DFT results

At the r²SCAN level, Nb6Co16Ge7 [Fm-3m] shows a minimum site-exchange energy of two unlike atoms of 1.61 eV.
At the HSE level, SrY$_{2}$O$_{4}$ [Pnma] shows a calculated E$_{g}$^dir of 5.30 eV. When SrY2O4 (Pnma) is measured, the band gap is 6.1 eV (vacuum-ultraviolet reflectance).
At the r2SCAN, against HSE06's band edges level, interstitial Co in Bi7Ta3O18 [P1] shows a deepest defect level measured from the nearest band edge of 1.80 eV.
At the GGA-PBEsol level, Mg$_{2}$HfIr$_{5}$B$_{2}$ [P4/mbm] shows a magnetization M of 0.00 μB per atom.
At the r²SCAN level, Cu$_{8}$Si [Cmcm] shows a G of 56 GPa and a Young's modulus of 152 GPa.
According to r2SCAN+rVV10, Ti(CO$_{3}$)$_{2}$ [Pa$\bar{3}$] has a bulk modulus of 63 GPa.
At the RPBE level, Ca$_{3}$MgO (100) [Pm$\bar{3}$m] shows a RPBE adsorption energy of N of -1.36 eV.
At the HSE level, PrScS$_{3}$ [Pnma] (remark: 4f levels left out) shows a calculated band gap of 2.87 eV.
At the r2SCAN+rVV10 level, YCr(BO$_{3}$)$_{2}$ [R$\bar{3}$] shows a calculated band gap of 3.23 eV.
According to r²SCAN, the (120) surface of Ag2PbGeS4 [Ama2] (remark: perhaps lowered by a distortion) has a surface energy σ of 0.34 J/m2.
At the r2SCAN+rVV10 level, HfGeSe [P4/nmm] shows a magnetization M of 0.00 μB per atom.
At the r2SCAN with the RPA's correction level, a neutral N vacancy defect in Hf$_{3}$C$_{2}$N [P$\bar{3}$m1] shows a RPA-corrected E$_{vac}$ (most electronegative element) of 3.43 eV.
At the r2SCAN+rVV10 level, RbTa(PO$_{4}$)$_{2}$ [C2/m] shows a mean atomic volume of 15.3 A^3/atom.
According to r²SCAN, Cu$_{16}$Zn$_{7}$MnSn$_{8}$S$_{32}$ [I$\bar{4}$] has a mean atomic volume of 19.9 A^3/atom.
At the LDA level, BaAuGa [P6$_{3}$/mmc] shows a G of 14 GPa and a Young's modulus of 38 GPa.
At the r²SCAN level, FeIrO4 [Cmmm] shows an enthalpy of formation of -1.19 eV per atom.
According to r2SCAN+U, La4MgMo2O12 [P-1] has an E$_{f}$(V_O) at the surface of 3.78 eV.
At the r2SCAN+rVV10 level, MgH$_{2}$Se$_{2}$O$_{8}$ [P2$_{1}$/c] shows a magnetization M of 0.00 μB per atom.
At the r²SCAN level, chalcopyrite BeGeP$_{2}$ shows a magnetization M of 0.00 μB per atom.
At the r²SCAN level, interstitial C in TaPd6Cd [P4/mmm] shows an E$_{bind}$ (single C interstitial) of -1.52 eV, a ΔV on adding one C atom of 7.8 Å3 and a net cell magnetic moment change ΔM for one added C atom of 0.00 μ_B.
At the r²SCAN level, interstitial O in Nb2C [P-3m1] shows an E$_{bind}$ (single O interstitial) of 3.49 eV, a ΔV on adding one O atom of 1.5 Å3 and a net cell magnetic moment change ΔM for one added O atom of 0.00 μ_B.
At the r2SCAN+rVV10, harmonic level, TaNi$_{2}$Se$_{2}$ [Pnma] shows a r2SCAN-calculated lowest optical vibrational frequency at Γ (minus sign for imaginary modes) of 17 cm⁻¹, a highest Γ-point phonon frequency without LO-TO splitting (r2SCAN) of 313 cm⁻¹, an ω$_{min}$ at cell-doubling q-points (r2SCAN, negative if imaginary) of 12 cm⁻¹, a largest imaginary phonon frequency (r2SCAN, given as negative, 0 if none) of 0 cm⁻¹, a max. phonon freq. (r2SCAN) of 313 cm⁻¹ and a ⟨ω$_{ph}$⟩ (r2SCAN) of 172 cm⁻¹.
According to GGA-PBEsol, V$_{3}$GaN [Cmcm] has a crystal density of 6.79 g cm⁻³, a formation energy with respect to competing phases of -2 meV per atom and a DOS(E$_{F}$) of 0.81 per eV per atom.
According to PBE0, alpha-CaF$_{2}$ has a calculated E$_{g}$^dir of 10.40 eV, a crystal density of 3.18 g cm⁻³ and a formation energy with respect to competing phases of -1396 meV per atom. Measurements on it find a smallest direct gap of 12.1 eV (far-UV reflectance) and a density of 3.18 g/cm³ (natural).
According to r²SCAN, InGaTe [I41md] has a crystal density of 5.25 g cm⁻³, a formation energy with respect to competing phases of 94 meV per atom, an E$_{coh}$ of 2.73 eV per atom and a DOS(E$_{F}$) of 0.05 per eV per atom.
At the r²SCAN level, chalcopyrite MgSnP$_{2}$ shows a crystal density of 3.40 g cm⁻³, a formation energy with respect to competing phases of -10 meV per atom and an E$_{coh}$ of 3.35 eV per atom.
At the r2SCAN+rVV10 level, Na$_{5}$Zr$_{2}$F$_{13}$ [C2/m] shows a magnetization M of 0.00 μB per atom.
At the r²SCAN level, a neutral Ti vacancy in TiCoSi [Pnma] shows a vacancy-induced Δμ$_{tot}$ of -3.79 μ_B.
At the r²SCAN level, Sc4Se5S [C2/m] shows a magnetization M of 0.00 μB per atom.
At the r²SCAN level, In$_{2}$Te [P$\bar{3}$m1] shows a bulk modulus of 27 GPa.
According to G0W0@r2SCAN (with r2SCAN's spin-orbit coupling added), MgGa$_{2}$GeN$_{4}$ [I$\bar{4}$2m] has a calculated minimum direct band gap (G0W0+SOC) of 3.79 eV and a calculated difference between the direct and fundamental band gaps (G0W0+SOC) of 0.00 eV.
According to PET-OMAD, anharmonic (SCPH), on a structure that the potential relaxed and DFT didn't, Ba$_{2}$HfTiO$_{6}$ [Fm$\bar{3}$m] (temperature: 300) has a minimum static SCPH frequency in the supercell at 300 K with a machine-learning interatomic potential of 63 cm⁻¹, a SCPH static frequency of the lowest cell-doubling phonon at 300 K with an MLIP of 86 cm⁻¹, a σ^A (300 K, SCPH, MLIP, incl. zero-point motion) of 0.23, a vibrational free energy F$_{vib}$ at T = 300 K (SCPH, ML potential) of 18.7 meV per atom, a SCPH stabilisation temperature with a machine-learned force field of 0.0 K and an anharmonicity measure σ^A at 300 K without zero-point motion (SCPH, machine-learned potential) of 0.22.